Simulation summary

Formula & Space group & Theory & Formation enthalpy [eV atom⁻¹] & observed \\
\hline
Tc$_3$C & No. 166 & r2SCAN & 0.1 & - \\
TiGePo & No. 129 & r2SCAN & -0.5 & - \\
K$_2$LiVO$_4$ & No. 12 & r2SCAN & -2.4 & - \\
In4S5 & Pm & HSE06 & -0.6 & - \\
NbOI$_2$Cl & No. 5 & optB86b-vdW & -1.4 & - \\
Na$_2$PtS$_2$ & No. 36 & HSE06 & -1.0 & - \\
LiGaSnSe4 & I-4 & r2SCAN+rVV10 & -0.8 & - \\
stannous fluoride (SnF$_2$) & No. 15 & r2SCAN & -2.4 & SnF2 (monoclinic, C2/c): formation enthalpy = -649 kJ/mol \\
TmB2C2 & I4/mcm & r2SCAN & -0.5 & - \\
PdTl$_2$Po$_2$ & No. 55 & r2SCAN+rVV10 & -0.2 & - \\
InSiTe$_3$ & No. 148 & r2SCAN & -0.3 & - \\
Sr$_2$AgO$_2$I$_2$ & No. 139 & r2SCAN+rVV10 & -1.9 & - \\
L21 CuAuZn$_2$ & - & r2SCAN & -0.2 & - \\
RhSbTe & No. 198 & optB86b-vdW & -0.5 & - \\
hafnium disulfide (HfS$_2$) & No. 166 & r2SCAN & -1.8 & - \\
orthorhombic indium monosulfide & - & rev-vdW-DF2 & -0.6 & formation enthalpy = -33 kcal/mol (298 K) \\
Li5VOF5 & P4/mmm & HSE06 & -2.9 & - \\
CsTlTeS$_2$ & No. 9 & r2SCAN+rVV10 & -0.7 & - \\
SrZn$_2$Al$_2$ & No. 139 & r2SCAN & -0.3 & - \\
Zr$_2$Co & No. 140 & r2SCAN+rVV10 & -0.2 & formation enthalpy = -79.3 kJ/mol, or -0.274 eV per atom (by direct synthesis calorimetry) \\
Mg$_2$ZnO$_3$ & No. 164 & HSE06 & -2.3 & - \\
CsInGeTe$_4$ & No. 3 & r2SCAN+rVV10 & -0.5 & - \\
Mg$_2$OsH$_6$ & No. 148 & r2SCANh & -0.4 & - \\
C$_3$HSe & No. 63 & r2SCAN+D4 & 0.3 & - \\
Tl$_2$(C$_3$H$_6$)(B$_{12}$H$_{12}$) & No. 146 & r2SCAN+rVV10 & -0.2 & - \\
Li$_5$Cu$_2$Si$_2$ & No. 164 & r2SCAN+rVV10 & -0.3 & - \\
RbBeBr$_3$ & No. 71 & r2SCAN+rVV10 & -1.5 & - \\
AgAuBr$_4$ & No. 140 & r2SCAN+rVV10 & -0.2 & - \\
Rb$_2$Au$_3$TlSb$_2$ & No. 166 & r2SCAN+rVV10 & -0.3 & - \\
WMoO$_4$ & No. 4 & r2SCAN & -2.1 & - \\
Ca$_2$LaH$_7$ & No. 156 & r2SCAN & -0.7 & - \\
monoclinic germanium arsenide & - & r2SCAN+rVV10 & -0.1 & - \\